GGA-PBEsol predicts that PbSi2C2Sn (Imm2) (at 3 GPa) has a volume of 17 Å^3/atom.
GGA-PBEsol predicts that Be3CdS3Se (R3m) has a lowest ω_opt(Γ) (< 0 if imaginary) of 44.38 1/cm.
DFT-LDA gives rock-salt yttrium monoselenide a density of electronic states g(E) within roughly 0.2 eV on either side of the Fermi level of 0.467 states/eV per atom and a ⟨vF⟩ of 8.938 10⁵ m/s.
GGA-PBE predicts that Zr3FeAl2C (Fd-3m) has a largest atomic spin magnetic moment of 1.290 μB.
GGA-PBEsol predicts that WMoN2 (Pmm2) (+1.5% uniaxial strain along [010]) (remark: without LO-TO splitting) has a highest phonon wavenumber at q = 0 (without LO–TO splitting) of 584 1/cm.
GFN1-xTB (tight binding) predicts that 3R-tungsten(IV) sulfide (R3m) (under 1.5 GPa pressure) has a volume of 17 Å^3/atom. As measured, WS2 (R3m) at ambient pressure has a volume of 17.74 Å³/atom (diffraction).
DFT-LDA predicts that SnSiGeAs4 (P2) (-1.5% (001) biaxial strain, out-of-plane dimension fixed) has a calculated Eg of 0.0 eV.
r²SCAN predicts that Ca3TiMn2O9 (P-3m1) has a magnetic moment per atom of 0.0 μ_B/atom.
r²SCAN gives ordered Sn0.5Ge0.5O (P4/nmm) (remark: doubtful: it includes the strain energy of another functional's geometry) a heat of formation of -1.2 eV per atom.
GGA-PBEsol gives Ga5Al2SbAs6 (R3m) (under 6 GPa pressure) a volume of 22 Å^3/atom.
WC predicts that FeCoPtNi (Pmmm) (at 6 GPa) has a density of electronic states g(E) within roughly 0.2 eV on either side of the Fermi level of 0.694 states/eV per atom, an electron spin polarization in an energy window around EF of -46.09 % and a largest atomic spin magnetic moment of 2.816 μB.
HSE06@PBE gives wurtzite GaP (P63mc) (+1% biaxial strain in the (0001) plane) a calculated Eg of 1.8 eV. Experimentally, GaP (P63mc) has a band gap of 2.19 eV (nanostructure, film, 10 K, photoluminescence excitation).
PBE+rVV10L gives cubic perovskite yttrium monoaluminate a harmonic mean of the directional hole effective masses of 0.744 m_e.
GGA-PBE gives a free-standing 2D crystal of TiVS4 (remark: doubtful) a magnetic moment per atom of 0.1 μ_B/atom.
GGA-PBE gives rock-salt chromium(III) nitride (remark: not the ground state) a density of electronic states g(E) within roughly 0.2 eV on either side of the Fermi level of 1.126 states/eV per atom, an electron spin polarization in an energy window around EF of 70.77 % and a largest atomic spin magnetic moment of 2.442 μB. Experimentally, it has an ordered moment of 2.4 μB (for Cr, in the orthorhombic phase below the Néel point, by neutron diffraction).
PET-OMAD-S (machine-learned potential) gives Al2NP (P3m1) (remark: without LO-TO splitting) a highest phonon wavenumber at q = 0 (without LO–TO splitting) of 656 1/cm.